DFT results

Formula & Symmetry & System & Theory & Remark & Result & experimental value \\
\hline
orthorhombic ordered Ta0.5Nb0.5O2 & Pmn2_1, orthorhombic & - & GGA-PBEsol & - & a-axis length 2.874 Å; lattice parameter b 9.890 Å; lattice parameter c 4.932 Å; ρ_calc 8.004 g/cm³; average nearest-neighbor distance 1.988 Å & - \\
B2 AuZn & Pm-3m, cubic & - & AM05 & - & average volume per atom 15 Å3/atom & volume = 16.23 Å³/atom (diffraction) \\
trigonal RuCoNiSi6 & P3m1, trigonal & - & SevenNet-l3i5 (machine-learned potential) & - & E_f -0.4 eV atom⁻¹ & - \\
tetragonal PbHfO3 & I4/mcm, tetragonal & - & DFT-LDA & doubtful: it includes the strain energy of another functional's geometry & E_f -3.0 eV atom⁻¹ & - \\
orthorhombic K2AgBi & Cmcm, orthorhombic & +1.5% strain along [100], no Poisson relaxation & HSE06@PBE & - & theoretical energy band gap 1.1 eV & - \\
rhombohedral CdCl2 & R-3m, rhombohedral & [1-100], [0001] shear strain component = +1.5% & DFT-LDA & - & theoretical Eg (direct) 3.353 eV & unstrained CdCl2 (R-3m): band gap = 6.4 eV (single crystal, near-normal-incidence reflectance) \\
HgTe & F-43m & - & GGA-PBE & - & average nearest-neighbor distance 2.882 Å; a-axis length 6.656 Å; smallest separation between any mercury atom and another atom 2.882 Å & a = 6.453 Å (zincblende, 300 K) \\
trigonal Rb3Ta2NbO9 & P-3m1, trigonal & - & HSE06@PBE & - & theoretical energy band gap 3.6 eV & - \\
orthorhombic MgPbS2 & Pmmn, orthorhombic & - & MACE-MPA-0 (machine-learned potential) & - & lowest optical phonon frequency at Γ (imaginary shown as negative) -106.9 cm⁻¹ & - \\
MgSn2O3 & - & sheet, +1% uniaxial strain along a shortest lattice vector & HSE06@PBE & - & ionisation energy 5.6 eV & - \\
rhombohedral ordered RuGe0.25Si0.75 & R3, rhombohedral & (0001) biaxial strain, ε = -3% & r²SCAN & - & a-axis length 6.484 Å; lattice parameter c 8.466 Å; ρ_calc 9.068 g/cm³; average nearest-neighbor distance 2.374 Å; shortest Ge–neighbor distance in the first coordination shell 2.466 Å; longest Ge–neighbour distance in the first coordination sphere 2.936 Å & - \\
TiSnSe & P3m1 & - & GGA-PBE & - & theoretical energy band gap 0.0 eV & - \\